First-principles data

1. Na3NbS4 in I-43m: PET-OMat-S (machine-learned potential) (remark: without LO-TO splitting) highest Γ-point phonon frequency 405 1/cm
2. InBSb2 in No. 115: PET-OMat-S (machine-learned potential) (remark: without LO-TO splitting) highest Γ-point phonon frequency 468 1/cm
3. chalcopyrite ZnSiP2: PBEsol (remark: without LO-TO splitting) highest Γ-point phonon frequency 483 1/cm; vs measured: highest zone-centre phonon 494 cm⁻¹ (optical phonon spectroscopy)
4. NaLiSc2S4 in P4/mmm: PET-OMAD-S (machine-learned potential) (remark: without LO-TO splitting) highest Γ-point phonon frequency 387 1/cm